First-principles data

crystal; space group; system; theory; remark; result; experiment
Bi2O2IBr; Pmn21; -; HSE06@PBE; -; computed bandgap 2.9 eV; Bi2O2IBr (alloy, P4/nmm): band gap 1.86 eV (optical absorption edge)
Y₃InN₄; I4/mmm; Pb(In) defect, 1 in 4; DFT (r2SCAN); -; substitutional energy 1.6 eV; -
ZrNiSi2; Pmn21; -; optB86b-vdW; -; electronic density of states near the Fermi level (within about 0.2 eV) 0.280 states/eV per atom; -
GeSb2Te4; R3m; -; DFT (LDA); -; heat of formation -0.1 eV atom⁻¹; GeSb2Te4 (layered tetradymite-like, R-3m): formation enthalpy -79.14 kJ/mol (298 K, silver-saturated, extrapolated from 455-505 K, EMF of galvanic cells)
InGa2As3; Imm2; (100) surface, 4.1 Å film; DFT-PBEsol; doubtful: it includes the strain energy of another functional's geometry; surface formation energy 0.5 J m-2; -
Li₄OI₂; -; two-dimensional (2D) nanosheet; DFT-PBEsol; -; CBM depth below vacuum 1.6 eV; -
Li₂PdO₂; Immm; (0 1 0) surface, 7.6 Å film; DFT-PBEsol; doubtful: it includes the strain energy of another functional's geometry; surface formation energy 0.7 J m-2; -
NaBiS₂; Fdd2; (0 1 0) surface, 8.7 Å film; DFT-PBEsol; -; CBM depth below vacuum 3.9 eV; -
YVAs₄; Pmn2₁; -; PET-OMat-S (machine-learned potential); without LO-TO splitting; maximum zone-center phonon frequency (no LO-TO splitting) 257 cm-1; -
Na₄Ni₂AlGaF₁₄; C2/m; -; DFT-PBEsol; "not the ground state; doubtful"; average distance from Ga to its 6 nearest neighbors 1.904 angstrom; -
zinc-blende SiGe; -; neutral Si(Ge) defect, 32-atom cell, Ge-rich; SevenNet-l3i5 (machine-learned potential); -; E_form -0.1 eV; -
delta-GaSe; P6₃mc; two-dimensional (2D) nanosheet, 3 layers; PBE+D3(BJ); -; "⟨dNN⟩ 2.461 angstrom; thickness t measured between outermost atomic centres 20.72 angstrom; mean interlayer spacing ⟨d⟩ 7.956 angstrom"; -
Mg₄ZnO₅; R3̄m; Sb(Mg) defect (site 2 of 2), 1 in 16; DFT-PBEsol; -; "a 3.046 angstrom; lattice parameter c 37.08 angstrom; mean dopant-site bond length (CN = 6) 2.264 angstrom; volumetric strain based on volume per atom 5.453 %"; -
SnGe4Si; Imm2; -; PET-OMat-S (machine-learned potential); -; V/N 25 Å³ per atom; -
GaSn; I-4m2; (100) surface, 8.3 Å film; PET-OMat-S (machine-learned potential); -; surface formation energy 0.4 J m-2; -
Fe; -; film with its surfaces parallel to the (111) planes, about 8 Å thick; DFT (LDA); -; "electronic density of states near the Fermi level (within about 0.2 eV) 0.890 states/eV per atom; degree of spin polarisation around EF -30.36 %; highest spin moment of any atom 3.002 Bohr magnetons"; -
Zn₃Al₂S₆; R3; -; DFT (r2SCAN); -; "a 6.552 angstrom; lattice parameter c 18.34 angstrom"; -
TiWTa2Ge4Si4; C222; -; DFT (r2SCAN); -; "electronic density of states near the Fermi level (within about 0.4 eV) 0.327 states/eV per atom; E_mix (ref. TiTaGe₂Si₂ and WTaGe₂Si₂, both F222) -1.149 meV atom⁻¹"; -
GaAlPSb; P3m1; (11-20) surface, 8.2 Å film; DFT-PBE; -; ionization potential 4.9 eV; -
WMoS₂Se₂; P6̄m2; neutral V(Mo) defect, under -1.5% of biaxial strain in the (0001) plane (on the ordered crystal's own axes), 24-atom cell, from the pure elements; DFT-PBE; doubtful: it includes the strain energy of another functional's geometry; E_form 4.6 eV; -
MoN; P63/mmc; W substituting for Mo (site 1 of 2), 1 in 16; DFT (r2SCAN); -; electronic density of states near the Fermi level (within about 0.4 eV) 0.407 states/eV per atom; -
MgCd₂Zn₃O₆; Pm; -; DFT-PBE; doubtful: the gap is so narrow that the bands may be inverted; directionally averaged hole effective mass (harmonic mean) 0.874 mₑ; -
Ta₃WGe₄Si₄; Cm; -; MACE-MPA-0 (machine-learned potential); -; heat of formation -0.2 eV atom⁻¹; -
Ni₃Ga₂Sb₂; C2/m; (0 0 1) surface, 5.1 Å film; DFT (LDA); doubtful: it includes the strain energy of another functional's geometry; surface formation energy 0.7 J m-2; -
Si₄CGe₃; Amm2; neutral V(Si) defect (next to 2 C), 32-atom cell; DFT-PBEsol; -; electronic density of states near the Fermi level (within about 0.4 eV) 0.242 states/eV per atom; -
PbCdSSe; R3m; neutral O interstitial, 28-atom cell, from the pure elements; rVV10; -; E_form -0.7 eV; -
GeSb2Se2Te2; R3m; sheet, 2 layers; hybrid DFT (HSE06); doubtful: the step to a band edge, which was taken from another method's bands, may not hold here; computed bandgap 0.0 eV; -
WSTe; P-3m1; sheet, 2 layers; PBE+D3(BJ); -; CBM depth below vacuum 3.1 eV; -
InGaP₆O₁₈; P1; -; MACE-MPA-0+D3(BJ) (machine-learned potential); -; "Voigt–Reuss–Hill shear modulus 40.52 GPa; VRH Young's modulus 97.42 GPa; highest Γ-point phonon frequency of the simulation cell 1270 cm-1; E_mix (ref. InP₃O₉ and GaP₃O₉, both Cc) 1.106 meV atom⁻¹; VRH Poisson's ratio 0.202; speed of sound (longitudinal, polycrystalline) 5.747 km s⁻¹"; -
Cu₂GaAlO₄; P3̄m1; neutral V(O) defect (next to 1 Cu and 3 Ga), 32-atom cell; PBE+U+D3; -; "computed width of the largest electronic gap close to EF 1.780 eV; computed HOMO-LUMO energy gap ΔEHL 1.780 eV"; undoped CuAl0.5Ga0.5O2 (alloy, R-3m): band gap 2.84 eV (optical absorption)
LiBa3N; P63/mmc; neutral Li vacancy, 30-atom cell, from the pure elements; DFT (r2SCAN); -; E_form 0.4 eV; -
eta2-AlCu; -; -; EAM (force field); -; V/N 13 Å³ per atom; volume 14.03 Å³/atom (diffraction)